Computed values

[PBEsol] alpha-YSF(100) slab [P4/nmm], 20.5 Å film: calculated smallest direct gap = 1.354 eV
[PBEsol] SrGeN2 [I-42d], (110) surface, 4.0 Å film: calculated smallest direct gap = 1.471 eV
[HSE12] WMo₄S₁₀ [Cm], atomically thin sheet, 1 layer: calculated smallest direct gap = 2.341 eV, hole mass (harmonic mean over directions) = 0.431 m_e; vs experimental value: Mo0.8W0.2S2 (alloy, P63/mmc): optical gap = 1.82 eV (monolayer, PL emission energy, photoluminescence)
[r²SCAN+rVV10] GeS [P3m1], atomically thin sheet, 2 layers: calculated smallest direct gap = 2.357 eV; vs experimental value: bulk GeS (Pnma): smallest direct gap = 1.6 eV (single crystal, room-temperature absorption)
[HSEsol] SnGe₂(001) slab [Imma], 12.0 Å film, hydrogen-capped: calculated smallest direct gap = 0.665 eV
[HISS] CsPSSe2 [Immm], (110) surface, 22.7 Å film: calculated smallest direct gap = 2.899 eV
[HSE06] InPS₂Se₂(100) slab [C2], 8.8 Å film: calculated smallest direct gap = 2.596 eV
[HSE12s] Al₅P₂As₂Sb(010) slab [Cm], 8.0 Å film: calculated smallest direct gap = 1.849 eV